{"compound": "cubic In4Sb3P", "space_group": "P-43m", "method": "LDA", "V/N [Å3/atom]": 32}
{"compound": "monoclinic Ta3Co8Al", "space_group": "C2/m", "system": "pressurized to 4.5 GPa", "method": "SCAN", "density of states within about 0.4 eV of the Fermi energy [states/eV per atom]": 0.535}
{"compound": "orthorhombic FeSO4", "space_group": "Cmcm", "method": "PBEsol", "total magnetic moment per atom [μ_B/atom]": 0.7}
{"compound": "tetragonal Zn2SSe", "space_group": "P-4m2", "system": "ε = +2.4% along [001], all other strain components zero", "method": "PBEsol+U", "calculated min. direct gap [eV]": 1.510}
{"compound": "trigonal In5GaTe2Se4", "space_group": "P3m1", "system": "uniaxially strained by +1% along [11-20]", "method": "PBE+D3(BJ)", "mean transverse normal strain [%]": -0.283}
{"compound": "cubic CuHf", "space_group": "Pm-3m", "method": "PBEsol", "Fermi-surface average of v_F [10⁵ m/s]": 2.859, "near-E_F spin polarization [%]": 5.12, "isotropic shear modulus μ (Hill approximation) [GPa]": 28.04, "polycrystalline Young's modulus (Hill) [GPa]": 78.80, "elastic constant C11 [GPa]": 155.7, "elastic constant C12 [GPa]": 129.6}
{"compound": "SnBr2", "space_group": "Pnma", "method": "r2SCAN+rVV10", "V/N [Å3/atom]": 31}
{"compound": "W3Mo2Si10", "space_group": "C2/m", "system": "+3% uniaxial strain along [010]", "method": "PBEsol", "longest W–neighbour distance in the first coordination sphere [Å]": 2.629, "mean transverse normal strain [%]": -0.564}
{"compound": "orthorhombic TaZr3C2Ge2", "space_group": "Cmm2", "method": "TPSS", "density of states within about 0.2 eV of the Fermi energy [states/eV per atom]": 0.512}
{"compound": "Ga2S3", "space_group": "R-3c", "system": "+3.6% biaxial strain in the (0001) plane", "method": "PBE", "lowest zone-center optical phonon frequency (negative if imaginary) [1/cm]": 64.35}
{"compound": "YSc2N3", "space_group": "I4/mmm", "system": "-2.25% biaxial strain in the (110) plane", "method": "SCAN", "calculated VBM–CBM gap [eV]": 0.2}
{"compound": "CsRbHfI6", "space_group": "F-43m", "method": "PBE", "remark": "doubtful", "CBM effective mass [mₑ]": 1.20}
{"compound": "rock-salt PbTe", "system": "uniaxially strained by +2.4% along [001]", "method": "PBEsol", "V/N [Å3/atom]": 34, "experimental value": "unstrained PbTe (Fm-3m): volume = 29.18 Å³/atom (diffraction)"}
{"compound": "tetragonal LuScN2", "space_group": "P4/mmm", "method": "PBE", "volumetric mass density [g/cm³]": 8.302, "nearest-neighbor distance averaged over all atoms [Å]": 2.312, "lattice parameter along the a axis [Å]": 3.275, "c-axis length [Å]": 4.623, "⟨d⟩ from the Lu site to its 6 NNs [Å]": 2.314}
{"compound": "orthorhombic Zr3NbTi4Si8", "space_group": "Pmm2", "system": "under biaxial strain of +0.8% in the (001) plane", "method": "PBEsol", "density of states within about 0.4 eV of the Fermi energy [states/eV per atom]": 0.577}
{"compound": "hexagonal ZrVN2", "space_group": "P-6m2", "method": "PBEsol", "E_form [eV per atom]": -1.4}
{"compound": "orthorhombic InAl5As6", "space_group": "Pmm2", "method": "PBEsol", "bulk modulus B [GPa]": 69}
{"compound": "HfNb4C5", "space_group": "R-3m", "method": "PBEsol", "density of states within about 0.2 eV of the Fermi energy [states/eV per atom]": 0.258}
{"compound": "monoclinic SnSi4C2Ge3", "space_group": "Cm", "method": "SevenNet-l3i5 (machine-learned potential)", "E_form [eV per atom]": 0.2}
{"compound": "tetragonal Sr2HfTiO6", "space_group": "P4/mcc", "method": "PBE", "V/N [Å3/atom]": 13}
{"compound": "trigonal MgZn2Se3", "space_group": "P3m1", "method": "MACE-MPA-0 (machine-learned potential)", "remark": "without LO-TO splitting", "maximum zone-center phonon frequency (no LO-TO splitting) [1/cm]": 300}
{"compound": "orthorhombic SrVMn2O7", "space_group": "Pmmn", "method": "PBE+U", "maximum local spin moment [μB]": 2.880}
{"compound": "cubic BaSnO3", "system": "relaxed from Pm-3m", "method": "MACE-MPA-0+D3(BJ) (machine-learned potential)", "isotropic shear modulus μ (Hill approximation) [GPa]": 87.54, "polycrystalline Young's modulus (Hill) [GPa]": 217.4, "elastic constant C11 [GPa]": 264.3, "elastic constant C12 [GPa]": 78.53, "elastic constant C44 [GPa]": 84.14, "polycrystalline Poisson's ratio ν (Hill average)": 0.242, "experimental value": "shear modulus = 99.9 GPa (ceramic, 298 K, 95% dense), Young's modulus = 244 GPa (cubic, ceramic, 298 K, about 95% dense), Poisson's ratio = 0.22 (cubic, ceramic, 298 K, about 95% dense, derived from measured E and G)"}
{"compound": "Ga2InN3", "space_group": "R3", "system": "+0.8% uniaxial strain along [0001]", "method": "PBEsol", "CBM effective mass [mₑ]": 0.10}
{"compound": "orthorhombic In2AlSb3", "space_group": "Imm2", "method": "PBEsol", "lowest zone-center optical phonon frequency (negative if imaginary) [1/cm]": 39.70}
{"compound": "C54 TiSi2", "space_group": "Fddd", "system": "+1.2% biaxial strain in the (001) plane", "method": "PBE", "V/N [Å3/atom]": 14, "experimental value": "unstrained TiSi2 (Fddd): volume = 14.14 Å³/atom (diffraction)"}
{"compound": "SnGe", "space_group": "R3m", "system": "+2% biaxial strain in the (0001) plane", "method": "PBEsol", "lattice parameter along the a axis [Å]": 4.398, "c-axis length [Å]": 53.06, "volumetric mass density [g/cm³]": 5.363, "nearest-neighbor distance averaged over all atoms [Å]": 2.623, "shortest Sn–neighbor distance in the first coordination shell [Å]": 2.650, "longest Sn–neighbour distance in the first coordination sphere [Å]": 2.827}
{"compound": "BiSbTe3", "system": "2D slab", "method": "PBEsol", "electron affinity [eV]": 4.4}
{"compound": "orthorhombic In4SbBi3", "space_group": "Pmma", "system": "ordering with Pmma symmetry, 25% of pairs unlike", "method": "PBE+D3(BJ)", "V/N [Å3/atom]": 29}
{"compound": "cubic TiTa2", "space_group": "Fd-3m", "method": "PBEsol", "remark": "without LO-TO splitting", "maximum zone-center phonon frequency (no LO-TO splitting) [1/cm]": 262}
{"compound": "trigonal Sn2PbSi", "space_group": "P3m1", "method": "PW91+SOC", "remark": "doubtful: it includes the strain energy of another functional's geometry", "E_form [eV per atom]": 0.3}
{"compound": "2H-CuGaO2", "space_group": "P63/mmc", "method": "GW (G₀W₀@PBE)", "calculated VBM–CBM gap [eV]": 2.2, "experimental value": "CuGaO2 (Pna21): band gap = 1.47 eV (powder, diffuse reflectance absorption edge)"}